CsCl-type TlCl by HSE06 → calculated bandgap 2.96 eV; vs experiment: band gap = 3.2 eV (cubic)
tetragonal Ba2TbNbO6 (I4/m) by HSEsol (remark: 4f levels left out) → calculated bandgap 4.65 eV
cotunnite-type PbBr2 by r2SCAN+D4 → calculated bandgap 3.56 eV; vs experiment: band gap = 4.1 eV (8 K, two-photon excitation spectroscopy)
orthorhombic Tl3AsS4 (Pnma) by HSE06 → calculated bandgap 2.71 eV; vs experiment: band gap = 1.8 eV
orthorhombic Ag2GeS3 (Cmc2_1) by optB88-vdW → calculated bandgap 0.32 eV; vs experiment: optical gap = 2.04 eV (extrapolated as for an indirect gap, at an unstated temperature, by diffuse reflectance, on a polycrystalline sample)
hexagonal perovskite Ba5Nb4O15, structure from r2SCAN relaxation by G0W0 from PBE → calculated bandgap 4.43 eV; vs experiment: band gap = 3.8 eV
rhombohedral RbBO2 (R-3c) by r2SCAN0 → calculated bandgap 6.73 eV
monoclinic CrP4 (C2/c) by rVV10 → calculated bandgap 0.00 eV
orthorhombic MoBr3 (Pmmn) by PBE+D3 → calculated bandgap 1.26 eV
orthorhombic BaLa2In2S7 (Pbam), structure from r2SCAN relaxation by G0W0 from r2SCAN → calculated bandgap 2.60 eV
EuMg2Sb2 (P-3m1) by HSEsol → calculated bandgap 1.02 eV
K2CuGa3Se6 (C2/c), on the r2SCAN+rVV10 structure by LC-ωPBE → calculated bandgap 7.03 eV
B1 YbTe by B3LYP → calculated bandgap 2.03 eV; vs experiment: band gap = 1.8 eV (from the 4f states to the 5d bands, at an unstated temperature)
cubic SiI4 (Pa-3) by r2SCANh → calculated bandgap 3.91 eV
half-Heusler ErPdSb by HSE06+D3 (remark: 4f levels left out) → calculated bandgap 0.44 eV; vs experiment: band gap = 0.28 eV (polycrystal, Arrhenius slope of high-temperature resistivity)
zircon-type LuVO4 (I41/amd), on the r2SCAN structure by HSE06 with spin-orbit coupling → calculated bandgap 4.48 eV; vs experiment: band gap = 3.8 eV (single crystal)
Rb2CuVS4 (Fddd) by PBEsol → calculated bandgap 1.25 eV
HgCl (I4/mmm), on the r2SCAN+rVV10 structure by G0W0 from r2SCAN → calculated bandgap 4.03 eV; vs experiment: band gap = 3.5 eV
cubic MnV2O4 by HSE06 → calculated bandgap 2.48 eV
1T-TiSe2 (P-3m1) by BLYP (remark: it relaxed far from the starting structure) → calculated bandgap 0.00 eV; vs experiment: band gap = 0.08 eV (1T, normal (undistorted) phase, single crystal, ARPES)
zircon-type YAsO4 (I4_1/amd), structure from r2SCAN relaxation by G0W0 from HSE06 → calculated bandgap 7.67 eV
rhombohedral CsIO3 (R3m), structure from r2SCAN relaxation by HSE06 → calculated bandgap 4.30 eV; vs experiment: band gap = 4.2 eV (powder)
orthorhombic Bi2WO6 (Pca2_1) by PBE0 → calculated bandgap 4.29 eV
tetragonal Tl2Ba2CaCu2O8 (I4/mmm) by PBE0 → calculated bandgap 1.98 eV
chalcopyrite CdSnP2 (I-42d), on the r2SCAN+rVV10 structure by B3LYP → calculated bandgap 1.40 eV; vs experiment: band gap = 1.17 eV (chalcopyrite, 298 K, direct)
rhombohedral CuSiO3·H2O (R-3) by HSE06+D3 → calculated bandgap 4.37 eV; vs experiment: band gap = 3.8 eV (rhombohedral dioptase, hexahydrate, powder, 300 K, UV-VIS reflectance)
NaInSe2 (R-3m), on the r2SCAN structure by PBEsol with ACBN0's U's → calculated bandgap 1.85 eV
hexagonal Ce3Ga3Ge2O10S3 (P-62c), structure from r2SCAN relaxation by HISS → calculated bandgap 4.52 eV
cubic Tl3TaS4 (I-43m), at the r2SCAN+rVV10 geometry by G0W0 from r2SCAN → calculated bandgap 3.65 eV; vs experiment: band gap = 2.6 eV
chiolite (Na5Al3F14) by r2SCAN → calculated bandgap 7.85 eV
spinel CdIn2S4 by B3LYP → calculated bandgap 2.14 eV; vs experiment: band gap = 2.3 eV (thiospinel, powder, UV-vis/NIR diffuse reflectance)
tetragonal FeGa3 (P4_2/mnm) by r2SCANh → calculated bandgap 1.06 eV